Simulation summary

When K3Cl2I (11-20) (P-3m1) (4.6 Å thick film) is calculated with N12-SX, the ionization potential is 6.0 eV.
When LaLuAl2O6 (P4/mmm) is calculated with HISS, the hole mass (harmonic mean over directions) is 0.782 m_e.
When a Bi_{Te} center (next to 2 Cd and 2 Hg) in HgCd4S3Te2 (Cm) (1 out of 6) is calculated with r2SCAN, the lattice constant a is 14.54 Å, the lattice constant b is 4.254 Å, the lattice constant c is 10.73 Å, the mean distance from the doped site to its 4 nearest neighbours is 2.833 Å and the change in volume per atom is 0.124 %.
We ran LC-ωPBE on As substituting for Al in chalcopyrite CuAlS2 (I-42d) (1 in 8) and found that its calculated widest gap near the Fermi level is 6.229 eV and its calculated gap between filled and empty levels is 6.229 eV. Measurements on CuAlS2 (I-42d) find a band gap of 3.55 eV (as the free exciton's energy, at 10 or 77 K, by photoluminescence, on a single crystal).
We ran optPBE-vdW on CoIrLa6 (10-10) (R-3) (5.9 Å thick film) (remark: doubtful: it includes the strain energy of another functional's geometry) and found that its surface energy is 0.6 J/m².
When the (001) surface of Mg5In6Ga (Immm) (6.7 Å film) is calculated with PBEsol, the surface energy is 0.7 J/m².
We ran r2SCAN on Li substituting for Cd in CdHgSeTe (R3m) (25% Li) and found that its calculated gap between filled and empty levels is 0.000 eV.
We ran HSE06 on the (10-10) surface of La3Pd2CuIn3 (P-62m) (19.7 Å film) and found that its calculated band gap is 0.0 eV.
We ran WC on ZnTi8 (I4/mmm) and found that its density of states within about 0.2 eV of the Fermi level is 1.330 states/eV per atom.
When Mg2Sc3Pd4 (P-3m1) is calculated with HSE06, the calculated band gap is 0.0 eV.
We ran r2SCAN+SOC on CaBe2Ge2-type Pd2SrSb2 (1 0 0) (9.3 Å thick film) and found that its density of states within about 0.2 eV of the Fermi level is 0.443 states/eV per atom.
We ran r2SCAN on TlAg2AsS4 (0 1 0) (I222) (6.8 Å thick film) and found that its ionization potential is 5.5 eV.
When a neutral Ga_{B} center in Ga3BNP3 (Amm2) (supercell size: 48 atoms) is calculated with r2SCAN, the mean outward shift of the defect site's first shell of neighbours is 0.279 Å and the largest shift of a host atom is 0.282 Å.
We ran r2SCAN+rVV10 on a Na_{Mn} center in D019 Mn3Ge (1 out of 18) and found that its substitution energy is 1.3 eV.
We ran v2-sregTM on Mn2Ge (0 0 1) (I4/mmm) (6.1 Å thick film) and found that its work function is 4.2 eV.
We ran PBEsol on Pt2IrNb3 (P4/mmm) and found that its density of states within about 0.2 eV of the Fermi level is 0.656 states/eV per atom.